Computed values

Compound	Symmetry	System	Functional	Theoretical minimum direct band gap [eV]	observed
SrCsBr3	Pnma	(100) face, 8.4-Å-thick slab	DFT-PBEsol	4.213	-
BN	Fmm2	freestanding sheet, number of layers: 1	PBE0@PBE	6.856	BN (hexagonal (h-BN), P63/mmc): smallest direct gap = 6.45 eV (film, doped, 300 K, photocurrent excitation spectroscopy)
α-Bi2Se3	-	-	PBEsol+D3(BJ)	0.304	band gap = 0.16 eV (layered, ambient-pressure phase, optical)
Sb2Se3	Pnma	freestanding sheet, number of layers: 1	HSE06@PBE	1.381	bulk Sb2Se3 (orthorhombic, Pnma): smallest direct gap = 1.17 eV (298 K)
CdPbSeTe	R3m	(11-20) face, 8.7-Å-thick slab	hybrid DFT (HSE06)	2.458	-
CdZn2S2Se	I-4m2	(100) surface, 9.9 Å film	HSE06@PBE	2.707	-
InSc3YN5	Imm2	(010) face, 6.9-Å-thick slab	DFT-PBE	0.841	-
BiSb3Se2Te4	Cm	freestanding sheet, number of layers: 1	DFT (LDA)	0.948	-
AlInO3	R3m	(11-20) face, 11.4-Å-thick slab	DFT-PBEsol	1.689	-
Zn2MgS3	R3m	(11-20) face, 7.7-Å-thick slab	HSEsol	3.983	-
alpha-PbO	P4/nmm	sheet, 4 layers	HSE06@PBE	2.930	bulk PbO (P4/nmm): smallest direct gap = 2.84 eV (300 K, optical absorption)
Sn2SeTe	R-3m	(11-20) surface, 8.7 Å film	HSEsol	0.983	-